DFT results

At the SevenNet-0 (machine-learned potential) level, rhombohedral TiHfO4 (space group #166) shows a volume of 10 Å³/atom. According to SevenNet-0 (machine-learned potential), cubic SnMg4SiO8 (space group #216) has a volume of 11 Å³/atom. Measurements on unstrained Ti2N (I41/amd) find a volume of 12.58 Å³/atom (diffraction). According to PET-OMAD-S (machine-learned potential), delta′-Ti2N (space group I41/amd) (+2% biaxial strain in the (001) plane) has a volume of 13 Å³/atom. At the LDA level, rhombohedral Bi2GaIn (space group #160) shows a volume of 34 Å³/atom. At the PBEsol level, TiCoNi2Si4 (space group Pm) shows a volume of 13 Å³/atom. According to r2SCAN, monoclinic LuYSi2O7 (space group #5) has a volume of 13 Å³/atom. According to r2SCAN, monoclinic ZrHfO4 (space group #7) has a volume of 11 Å³/atom. At the PBEsol level, Fe2MnNiB4 (space group Pm) shows a volume of 8 Å³/atom. According to MACE-MPA-0 (machine-learned potential), cubic Ba3GeSe4 (space group #221) has a volume of 34 Å³/atom. According to PBE, ZrHfSe4 (space group P-4m2) (at 0.5 GPa) has a volume of 24 Å³/atom. According to PET-OMAD-S (machine-learned potential), orthorhombic NiTiGe (space group #62) (-1.2% biaxial strain parallel to (010)) has a volume of 13 Å³/atom. At the PBEsol level, rhombohedral SnZnN2 (space group #160) shows a volume of 13 Å³/atom. At the PBE level, cubic SnTiBa2O6 (space group #225) shows a volume of 14 Å³/atom. According to PBE+D3(BJ), monoclinic Sn2S3Se (space group #8) (Cm chemical order, 42% hetero-pairs) has a volume of 23 Å³/atom. According to r2SCAN, tetragonal Ti2HfBa3O9 (space group #123) (P = 15 GPa) has a volume of 12 Å³/atom. At the PET-OMat-S (machine-learned potential) level, rhombohedral Fe2BiLaO6 (space group #146) (+1.6% biaxial strain parallel to (0001)) shows a volume of 13 Å³/atom. At the MACE-MPA-0 (machine-learned potential) level, tetragonal Sn2PbSrO6 (space group #121) (-1% [001] uniaxial strain) shows a volume of 14 Å³/atom. In experiments on unstrained Sr3Ru2O7 (I4/mmm), the volume is 12.96 Å³/atom (diffraction). According to MACE-MPA-0 (machine-learned potential), Sr3Ru2O7 (space group I4/mmm) (-2.4% uniaxial strain along [001]) has a volume of 13 Å³/atom. At the PBEsol level, tetragonal Hf8N5 (space group #115) (+3.6% [001] uniaxial strain) shows a volume of 14 Å³/atom. At the SevenNet-0 (machine-learned potential) level, rhombohedral AlInO3 (space group #161) (-0.5% biaxial strain parallel to (10-10)) shows a volume of 10 Å³/atom. At the CHGNet 0.3.0 (machine-learned potential) level, lead-tin yellow type I (SnPb2O4) (space group #135) (-2.4% biaxial strain parallel to (100)) shows a volume of 18 Å³/atom. According to PBE, orthorhombic NiPtSi2 (space group #26) (P = 5 GPa) has a volume of 13 Å³/atom. At the SevenNet-l3i5 (machine-learned potential) level, tetragonal Ga2AlP3 (space group #119) (+2% biaxial strain parallel to (001)) shows a volume of 21 Å³/atom. At the PBE level, hexagonal Ni2HfSb (space group #194) (+3% biaxial strain parallel to (11-20)) shows a volume of 16 Å³/atom.